DFT results

When Ru2N (space group R-3m, No. 166) is calculated with PBE, the average volume per atom is 11.3 A^3/atom.
Measurements on Ti3Sb (Pm-3n) find a volume of 17.76 Å³/atom (diffraction). When Ti3Sb (space group Pm-3n, No. 223) is calculated with PET-OMAD-S (machine-learned potential), the average volume per atom is 17.1 A^3/atom.
We ran MACE-MPA-0 (machine-learned potential) on RuScLa2O6 (space group P4/mmm, No. 123) (under 6 GPa) and found that its average volume per atom is 12.6 A^3/atom.
As measured, BaFCl (P4/nmm) has a volume of 23.56 Å³/atom (diffraction). When BaFCl (space group P4/nmm, No. 129) is calculated with PBEsol+D3, the average volume per atom is 22.3 A^3/atom.
When In2Ga2SeTe3 (space group Fmm2) (+1.5% uniaxial strain along [010]) is calculated with PBE, the average volume per atom is 30.6 A^3/atom.
We ran MACE-MPA-0 (machine-learned potential) on Co6TaTi (space group P4/mmm, No. 123) and found that its average volume per atom is 11.9 A^3/atom.
When LaYO3 (space group P3m1) (-3.6% biaxial strain in the (0001) plane) is calculated with PET-OMat-S (machine-learned potential), the average volume per atom is 14.7 A^3/atom.
Experiment gives unstrained Sb2Se2Te (R3m) a volume of 28.79 Å³/atom (diffraction). We ran LDA on Sb2Se2Te (space group R-3m, No. 166) (+3% biaxial strain parallel to (0001)) and found that its average volume per atom is 27.5 A^3/atom.
In experiments on CaC2 (P-1), the volume is 16.32 Å³/atom (diffraction). We ran LDA on CaC2-III (space group C2/m) and found that its average volume per atom is 15.1 A^3/atom.
When layered perovskite MoSr2O4 (space group I4/mmm, No. 139) (under 4 GPa) is calculated with LDA, the average volume per atom is 13.2 A^3/atom.
We ran CHGNet 0.3.0 (machine-learned potential) on Si2GeO6 (space group C222, No. 21) and found that its average volume per atom is 14.9 A^3/atom.
In experiments on unstrained InP (F-43m), the volume is 25.27 Å³/atom (diffraction). When wurtzite indium phosphide (space group P63mc, No. 186) (-1% biaxial strain parallel to (11-20)) is calculated with PBEsol, the average volume per atom is 25.0 A^3/atom.